Calculated properties

LDA run on stannite Cu2ZnGeTe4 finished: atomic volume = 25.6 Å3/atom
GGA-PBE run on RbKBr2 (P4/mmm) finished: atomic volume = 40.6 Å3/atom
r²SCAN run on LiMgPdSb (#216) finished: electronic density of states near the Fermi level (within about 0.2 eV) = 0.098 states/eV per atom
rSCAN run on α-MoB2 (P6/mmm) finished: calculated energy band gap = 0.00 eV [expt.: band gap 0 eV (hexagonal, metallic, no gap)]
GGA-PBEsol run on BAlP2 (R3m) finished: atomic volume = 15.8 Å3/atom
rSCAN run on Li2CN2 (I4/mmm), at 9 GPa finished: atomic volume = 10.2 Å3/atom [expt.: Li2CN2 (I4/mmm) at ambient pressure: volume 11.78 Å³/atom (diffraction)]
PET-OMAD-S (machine-learned potential) run on Ti2MoAl5 (#123) (remark: without LO-TO splitting) finished: highest Γ-point phonon frequency = 342 cm⁻¹
r²SCAN run on fluorite-type PtSn2 finished: electronic density of states near the Fermi level (within about 0.2 eV) = 0.316 states/eV per atom, ⟨vF⟩ = 9.351 10⁵ m/s, directionally averaged bare plasma frequency = 5.879 eV, ρ0λ averaged over transport directions = 14.74 10⁻¹⁶ Ω m²
EAM (force field) run on γ-titanium aluminide (remark: without LO-TO splitting) finished: highest Γ-point phonon frequency = 288 cm⁻¹
GGA-PBE run on NbTaVC2 (#160) finished: electronic density of states near the Fermi level (within about 0.2 eV) = 0.391 states/eV per atom
LDA run on marcasite-type iron diselenide, -1% uniaxial strain along [001] finished: atomic volume = 15.4 Å3/atom [expt.: unstrained FeSe2 (Pnnm): volume 16.51 Å³/atom (148 K, diffraction)]
PBE+D3(BJ) run on GaBP2 (#160), +3% biaxial strain in the (0001) plane finished: Hill shear modulus = 72.81 GPa, Hill-averaged Young's modulus = 170.8 GPa, c11 = 166.9 GPa, c12 = 32.11 GPa, c13 = 36.88 GPa
r²SCAN run on Sn2GeSi (#115) finished: atomic volume = 27.9 Å3/atom
GGA-PBE run on ScAlN2 (P4/mmm), -1.5% uniaxial strain along [110] finished: electron effective mass m* = 0.23 mₑ
PET-OMAD-S (machine-learned potential) run on GaAl2Sb2As (I-4m2) finished: formation enthalpy = -0.20 eV per atom
GGA-PBEsol run on B2 HfRu (Pm-3m) finished: electronic density of states near the Fermi level (within about 0.2 eV) = 0.224 states/eV per atom, ⟨vF⟩ = 6.739 10⁵ m/s, Hill shear modulus = 104.4 GPa, Hill-averaged Young's modulus = 269.8 GPa, c11 = 406.1 GPa, c12 = 121.8 GPa